DFT results

Within PBE0, NaSmP2S6 (P21/c, No. 14) is found to have a lattice parameter along the a axis of 11.901 Å, a lattice parameter b of 7.373 Å, a unit-cell parameter c of 11.131 Å and a lattice angle β of 112.54 degrees.
BaTm2CuO5 (Pnma, No. 62) was studied in r²SCAN0, where its lattice parameter along the a axis equals 11.959 Å, its lattice parameter b equals 5.570 Å and its unit-cell parameter c equals 7.004 Å. When BaTm2CuO5 (Pnma) is measured, a = 12.101, b = 5.628, c = 7.079 Å (diffraction, on the paper's own axes).
Within BEEF-vdW, Ca4LaO(BO3)3 (Cm) is found to have a lattice parameter along the a axis of 8.231 Å, a lattice parameter b of 16.290 Å, a unit-cell parameter c of 3.665 Å and a lattice angle β of 101.38 degrees. Measurements on it find a = 8.168, b = 16.081, c = 3.63 Å (X-ray diffraction, on the paper's own axes).
Within PBE, Na2Ti2As2O (I4/mmm, No. 139) is found to have a lattice parameter along the a axis of 4.073 Å and a unit-cell parameter c of 15.405 Å. In the lab, it shows a = 4.081, c = 15.331 Å (anti-K2NiF4 type, 310 K, powder neutron diffraction).
NaInTe2 (I4/mcm, No. 140) was studied in MS2, where its lattice parameter along the a axis equals 8.261 Å and its unit-cell parameter c equals 7.133 Å. When NaInTe2 (I4/mcm) is measured, a = 8.33 Å.
Within vdW-DF3-opt2, Ba2YCu3O7 (Pmmm) is found to have a lattice parameter along the a axis of 3.806 Å, a lattice parameter b of 3.895 Å and a unit-cell parameter c of 11.593 Å. Experiment gives it a = 3.82, b = 3.88, c = 11.662 Å (diffraction, on the paper's own axes).
monoclinic CrCl3 was studied in PBE, where its lattice parameter along the a axis equals 6.062 Å, its lattice parameter b equals 10.498 Å, its unit-cell parameter c equals 6.995 Å and its lattice angle β equals 105.70 degrees. In the lab, it shows a = 5.959, b = 10.321, c = 6.114 Å (monoclinic layered, 298 K, single crystal diffraction, on the paper's own axes).
Within revTPSS, Na2Zn3(SeO3)4 (C2/c) is found to have a lattice parameter along the a axis of 12.361 Å, a lattice parameter b of 6.751 Å, a unit-cell parameter c of 14.630 Å and a lattice angle β of 89.87 degrees.